Computed values

rock salt vanadium carbide (Fm-3m); hybrid DFT (HSE06); calculated band gap: 0.00 eV [experimental value: band gap = 0 eV (NaCl type, a metal, no gap)]
Sr2MnGe2OS6 (P-421m), spins ferromagnetic; DFT (r2SCAN); cell volume per atom: 23.6 Å³/atom [experimental value: Sr2MnGe2OS6 (P-421m): volume = 23.42 Å³/atom (293 K, diffraction)]
ZnGaSnBi₃ (Imm2); DFT (PBEsol); lowest Γ-point phonon frequency excluding acoustic modes (imaginary reported as negative): 23.36 cm-1
TiPt₂Se₃Te₃ (P31m), ε_biax = +2.4% in the (0001) plane, all other strains zero; rev-vdW-DF2; density of states within about 0.2 eV of the Fermi energy: 0.218 states/eV per atom; ΔE vs. the undeformed cell: 11.75 meV atom⁻¹; mean biaxial stress (tension positive): 3.194 GPa